DFT results

## monoclinic MgBi$_2$ (C2/m, No. 12)
r2SCAN+rVV10 results
remark: with most of the surface rearranged
degree of elongation of the equilibrium particle shape: 1.06
flatness of the crystal's equilibrium form: 1.206
fractional area of the dominant set of symmetry-equivalent faces on the Wulff polyhedron: 28 %
average surface energy γ$_{avg}$ of the Wulff particle: 0.43 J/m²
5 nm particle formation energy: 0.054 eV atom⁻¹
Wulff shape sphericity Ψ: 0.92

## Mg3MnTe4 (P-4m2), neutral Te vacancy
r2SCAN+rVV10 results
change in total supercell magnetisation on introducing a vacancy: 0.00 Bohr magnetons

## nantokite (CuCl)
r2SCAN+rVV10 results
volume per atom: 19 A^3/atom
experiment: volume 19.90 Å³/atom (diffraction)

## orthorhombic W$_3$CoB$_3$ (Cmcm, No. 63)
DFT (r2SCAN) results
formation energy: -0.4 eV atom⁻¹

## tetragonal AgZn$_2$AlSe$_4$ (I-42m, No. 121), neutral Se-site vacancy, Se-rich
DFT (r2SCAN) results
defect formation enthalpy ΔH$_f$: 3.1 eV

## MgPt2Ge (P63/mmc)
DFT (r2SCAN) results
theoretical density: 12.15 g/cm³
energy relative to the most stable decomposition products: 60 meV atom⁻¹
crystal binding energy relative to isolated atoms: 4.88 eV atom⁻¹
DOS at the Fermi level: 0.38 per eV per atom

## Ni6SnTeSe (I4mm)
r2SCAN+rVV10 results
formation energy: -0.2 eV atom⁻¹

## CsYZnSe3 (Cmcm)
r2SCAN+rVV10 results
bulk modulus: 29 GPa